perovskite calcium iridate by r2SCAN -> bulk modulus 194 GPa; vs experimental value: bulk modulus = 198 GPa (single crystal, single-crystal compression to 8 GPa)
Gd2Tl in P63/mmc by r2SCAN -> bulk modulus 54 GPa
Y2CoSn4 in Amm2 by r2SCAN -> bulk modulus 71 GPa
trichromium dicarbide in R-3c by r2SCAN -> bulk modulus 195 GPa; vs experimental value: Cr3C2 (Pnma): bulk modulus = 319 GPa (polycrystal, ultrasonic interferometry)
V4W3 in I4/mmm by r2SCAN -> bulk modulus 243 GPa
Sr3MgIn3 in C2/m by r2SCAN -> bulk modulus 31 GPa
Ge3Te4 in R-3m by r²SCAN+rVV10 -> bulk modulus 38 GPa
YMg15 in P-6m2 by r2SCAN -> bulk modulus 40 GPa
Na2N2O3·H2O in Pbcm by r2SCAN -> bulk modulus 41 GPa
CrZnAl2 in I-4m2 by r2SCAN -> bulk modulus 95 GPa
AgMgGaTe3 in Cm by r²SCAN+rVV10 -> bulk modulus 44 GPa
SrLaAuTe2Se in Cmcm by r²SCAN+rVV10 -> bulk modulus 47 GPa
Ba3In2O5F2 in I4/mmm by r2SCAN -> bulk modulus 98 GPa
K2Li3GaO4 in P21/c by r2SCAN -> bulk modulus 64 GPa
Sr2RhIrAl4 in Amm2 by r2SCAN -> bulk modulus 63 GPa
MgInTe2 in R-3m by r²SCAN+rVV10 -> bulk modulus 50 GPa
Y2Pt4Ga3Sn in P-4m2 by r2SCAN -> bulk modulus 141 GPa
La3Rh2 in R-3c by r2SCAN -> bulk modulus 50 GPa
C6H10EuN3O11P2 in C2/c by r²SCAN+rVV10 -> bulk modulus 32 GPa
CaRh2As2 in P4/nmm by r2SCAN -> bulk modulus 128 GPa
Co5Ir in P-62m by r2SCAN -> bulk modulus 245 GPa
MgPt2 in I41/amd by r2SCAN -> bulk modulus 180 GPa
W4Ni2C in Fd-3m by r2SCAN -> bulk modulus 329 GPa
YZn3Ga in I4mm by r2SCAN -> bulk modulus 87 GPa
C11H8FeN4O7 in P-1 by r²SCAN+rVV10 -> bulk modulus 22 GPa
SrZrN2 in R-3m by r2SCAN -> bulk modulus 162 GPa
Ag2Zn2F7 in P-1 by r2SCAN -> bulk modulus 24 GPa
La3AuZn2 in P4/mmm by r2SCAN -> bulk modulus 56 GPa
ScZrAg in Cmcm by r2SCAN -> bulk modulus 86 GPa
ZrNi6Ga in P4/mmm by r2SCAN -> bulk modulus 195 GPa
YNiSiN in P4/nmm by r2SCAN -> bulk modulus 163 GPa
RhPtSn in P63/mmc by r2SCAN -> bulk modulus 201 GPa